crystal, space group, case, measured, method, remark, result
I6 K2 Na1 Y1, R3, -, -, DFT-HSE06, -, lattice parameter a 8.470 Å; lattice parameter c 21.46 Å
Sr2InSbO6, P21/c, "S substituting for O (site 3 of 3), 1 in 24", "Sr2InSbO6 (P21/c): optical gap 4.0 eV (roughly, leaving aside a weak absorption at lower energies, at room temperature, by diffuse reflectance, on a powder)", AM05, -, calculated largest spacing between adjacent energy levels near the Fermi level 1.540 eV; calculated energy gap between occupied and unoccupied states 1.540 eV
Pd3AuCu, C2/c, "(001) surface, 4.5 Å film", -, BLYP, -, "near-Fermi-level density of states (DOS, window half-width ≈ 0.2 eV) 1.514 states/eV per atom"
Ca2Ir4Ga3Al, P-4m2, "neutral Ca vacancy, 30-atom cell", -, DFT-HSE06, -, "near-Fermi-level density of states (DOS, window half-width ≈ 0.4 eV) 0.319 states/eV per atom"
Br6 Cs1 Mn1 Y1, P312, "(11-20)-oriented surface, slab thickness = 3.5 Å", -, HISS, -, maximum spin magnetic moment on a single atom 4.566 Bohr magnetons
SrCa2Pd2, P4/mbm, "(100) surface, 11.8 Å film", -, WC, -, work function φ 1.85 eV
Au2 Ca1 Cu1 In3 Y2, Cm, "Li substituting for Au, on 1 of 6 sublattice sites", -, DFT-r2SCAN, -, ΔE_sub 1.61 eV
Hg1 S1 Sn1, P21/m, "(010)-oriented surface, slab thickness = 6.0 Å", -, DFT-r2SCAN, doubtful, conduction band minimum below the vacuum level 3.99 eV